Computed values

| Crystal | Space group | Case | Method | Remark | Result | expt. |
|---|---|---|---|---|---|---|
| rhombohedral Sn3Si4Ge7 | No. 160 | - | DFT-LDA | doubtful: it includes the strain energy of another functional's geometry | energy of formation 0.08 eV/atom | - |
| AgLi5AlSn | R3m | -2.4% uniaxial strain along [0001], other dimensions held | PET-OMAD-S (machine-learned potential) | - | energy relative to the unstrained cell 2.833 meV/atom; uniaxial stress, positive in tension -2.326 GPa | - |
| Pb3Hf2NbO9 | P4/mmm | - | GGA-PBE | doubtful | density of states within about 0.4 eV of the Fermi level 0.210 states/eV per atom | - |
| cubic SrZrO3 | Pm-3m | - | GGA-PBE | - | bulk modulus 153 GPa | SrZrO3 (Pnma): bulk modulus = 157 GPa (powder, quoted from McKnight et al. and Knight and Bull) |
| trigonal TaMoW2Se8 | No. 156 | under 4 GPa pressure | PBE+rVV10L | - | theoretical band gap 0.00 eV | - |
| trigonal GaAlN2 | No. 156 | biaxial ε∥ = -1%, (11-20) plane | PET-MAD-S 1.6 (machine-learned potential) | - | lowest optical phonon at the zone centre (negative if imaginary) 190.1 cm⁻¹ | - |
| trigonal TiWSTe3 | No. 156 | - | PET-OMat-S (machine-learned potential) | doubtful: it includes the strain energy of another functional's geometry | energy of formation -0.43 eV/atom | - |
| cubic Hf4CuLiS8 | No. 216 | - | HSEsol | - | theoretical band gap 0.00 eV | - |
| monoclinic H4FePtO4 | No. 10 | - | optB86b-vdW | - | density of states within about 0.2 eV of the Fermi level 0.376 states/eV per atom; spin polarisation near the Fermi level -27.22 %; largest spin moment on one atom 3.601 μB | - |
| ZrSi5N8 | I-4 | - | GFN1-xTB (tight binding) | - | lowest optical phonon at the zone centre (negative if imaginary) 108.7 cm⁻¹ | - |
| SnGeO4 | P2/c | - | B3LYP | - | theoretical smallest direct gap 3.821 eV | - |
| tetragonal WMoO6 | No. 99 | biaxial ε∥ = +2.4%, (110) plane | HSE06@PBE | doubtful: the cells may differ in a second way, such as a distortion that only some of them made, so their differences needn't come from the stated change | theoretical band gap 1.36 eV | - |
| rutile-type ZrO2 | No. 136 | biaxial ε∥ = +1.2%, (001) plane | GLLB-SC | - | theoretical band gap 6.61 eV | unstrained ZrO2 (P21/c): band gap = 5.5 eV |
| rhombohedral In2Co3 | No. 166 | - | GGA-PBEsol | - | net moment 0.75 μB/atom | - |
| zinc-blende CdS | - | -1.5% biaxial (001) strain at constant perpendicular cell length | r2SCAN+D3(BJ) | - | energy relative to the unstrained cell 5.089 meV/atom; mean in-plane stress, positive in tension -2.128 GPa | - |
| Mn2AuAl | Pmmm | -0.75% biaxial strain in the (001) plane | GGA-PBE | - | density of states within about 0.2 eV of the Fermi level 0.757 states/eV per atom; mean Fermi velocity 3.166 10⁵ m/s; spin polarisation near the Fermi level -51.76 %; largest spin moment on one atom 3.244 μB | - |